W₄TaN₅ [I4/m], under 3 GPa
functional: DFT-PBEsol
unit-cell edge length a: 7.078 Å
length of lattice vector c: 4.113 Å
volumetric mass density: 15.90 g/cm3
mean nearest-neighbour distance: 2.099 Å

RbBr [Pm3̄m], [001]–[110] shear strain: +6.75%
functional: DFT (LDA)
mean nearest-neighbour distance: 3.324 Å
minimum first-shell coordination distance d_min of Br: 3.324 Å
maximum first-shell Br–neighbour separation r_max: 3.543 Å

TaNb2Si6 [C222]
functional: optB88-vdW
remark: doubtful: it includes the strain energy of another functional's geometry
formation energy per atom: -0.4 eV/atom

cubic Sr₂NiWO₆ [Fm3̄m]
functional: AM05
maximum site-projected spin moment: 1.579 Bohr magnetons
experiment: Sr2NiWO6 (tetragonal B-site ordered double perovskite, I4/m): ordered moment = 1.9 μB (for Ni, 1.5 K, neutron powder diffraction)